Simulation summary

compound; symmetry; case; functional; remark; result; experiment
B3 MgO; -; -; r2SCAN; doubtful: it includes the strain energy of another functional's geometry; formation enthalpy -2.89 eV atom⁻¹; MgO (periclase, Fm-3m): formation enthalpy -143.84 kcal/mol, or -3.1188 eV/atom
tetragonal Ta₂VC₃; I4/mmm; biaxially strained by -0.75% in the (001) plane; PBE; -; mean atomic volume 10.4 Å3/atom; -
monoclinic CuP₂; P2₁/c; biaxially strained by +1% in the (010) plane; PBE; doubtful; strain perpendicular to the (010) plane -0.794 %; -
Cu2NiSe3; P-6m2; -; r2SCAN; -; total magnetic moment per atom 0.19 μB/atom; -
Ti2Fe4SnC; P4/mmm; -; LDA; -; formation enthalpy 0.07 eV atom⁻¹; -
RuO4; P-43n; at 0.5 GPa; r2SCAN+rVV10; -; mean atomic volume 13.8 Å3/atom; -
SnI₂; -; isolated sheet; PBE; -; hole effective mass m_h* harmonically averaged over directions 1.026 m0; -
monoclinic ordered Si₀.₅Ge₀.₅; Cm; biaxially strained by +1.2% in the (001) plane; Tersoff (force field); -; "strain energy 3.211 meV/atom; average in-plane stress (tensile positive) 1.983 GPa"; -
tetragonal ZrAg₂; I4/mmm; -; PET-OMAD-S (machine-learned potential); -; formation enthalpy -0.09 eV atom⁻¹; -
trigonal ordered WSe₀.₇₅Te₁.₂₅; P3m1; -; PBE; -; conduction-band effective mass 0.50 m0; -
tetragonal ordered Hf₀.₅Zr₀.₅CuSi₂; P4mm; biaxially strained by +2% in the (001) plane; PBE; -; "DOS near E_F (about ±0.2 eV) 0.409 states/eV per atom; strain energy 8.826 meV/atom; average in-plane stress (tensile positive) 4.511 GPa"; -
orthorhombic PtPd₅; Pmmm; -; PET-OMat-S (machine-learned potential); -; K_0 175 GPa; -
rhombohedral Al4C3; R-3m; +3% biaxial strain in the (0001) plane; CHGNet 0.3.0 (machine-learned potential); without LO-TO splitting; highest phonon wavenumber at q = 0 (without LO–TO splitting) 735 cm-1; unstrained Al4C3 (R-3m): highest zone-centre phonon 864.4 cm⁻¹ (powder, Raman)
orthorhombic ordered Ba₀.₅Sr₀.₅Zr₀.₅Ti₀.₅O₃; Pmm2; -; PBEsol; -; conduction-band effective mass 0.62 m0; -
hexagonal SiO₂; P6₂22; (101̄0) in-plane biaxial strain of +2%, no out-of-plane cell relaxation; PBE; -; "strain energy 10.10 meV/atom; average in-plane stress (tensile positive) 5.855 GPa"; -
rhombohedral Hf₃Zr₂CN₄; R3m; fixed Hf₃Ti₂CN₄ cell; PBE; -; "mean distance to the closest neighbouring atom 2.219 Å; average nearest-neighbor distance at the 6-coordinate Zr site 2.237 Å"; -
orthorhombic Pb₃HfTi₂O₉; Cmmm; -; LDA; -; calculated smallest valence-to-conduction band gap at the same k-point 2.002 eV; -
trigonal ordered Cs₀.₅Na₀.₅I; P3̄m1; fixed CsInI₂ cell; GW (G0W0 from PBE); -; calculated energy gap 5.30 eV; -
K2NiF4-type Ba₂SnO₄; -; biaxially strained by -1.2% in the (001) plane; rigid-ion Morse (force field); -; lowest zone-centre optic mode frequency (negative when imaginary) 88.05 cm-1; -
monoclinic Zr₄Co₂In₅; P2/m; biaxially strained by +3% in the (001) plane; PBEsol; -; "maximum first-shell bond length around indium 3.352 Å; strain perpendicular to the (001) plane -2.051 %"; -
GeSi6; R3m; +3% shear strain between [11-20] and [1-100]; SevenNet-0 (machine-learned potential); -; "strain energy 2.660 meV/atom; shearing stress 1.354 GPa"; -
monoclinic MnFe₂CoB₂; Cm; (001) in-plane biaxial strain of +1.6%, no out-of-plane cell relaxation; r2SCAN; -; total magnetic moment per atom 1.55 μB/atom; -
post-perovskite CaIrO₃; -; at 8 GPa; PBEsol; -; calculated energy gap 0.00 eV; CaIrO3 (post-perovskite, Cmcm) at ambient pressure: band gap 0.34 eV (resistivity)
rhombohedral ordered Cd₀.₅Zn₀.₅S₀.₅Se₀.₅; R3m; -; LDA; -; "elastic tensor component C33 118.5 GPa; elastic tensor component C44 20.03 GPa"; -